Simulation summary

r2SCAN gives ZrTi2Pt3Si3 (No. 156) (+1% isotropic strain within the (0001) plane) a V/N of 17.8 Å^3/atom.
rVV10 gives BF2 (No. 14) (at 2 gigapascals) a V/N of 11.7 Å^3/atom. Experiment gives BF2 (P21/c) at ambient pressure a volume of 14.07 Å³/atom (diffraction).
rVV10 predicts that NbPt2 (No. 71) has a V/N of 16.6 Å^3/atom. In the lab, it shows a volume of 15.60 Å³/atom (diffraction).
PBEsol gives MgZn5S4Se2 (No. 156) a V/N of 20.8 Å^3/atom.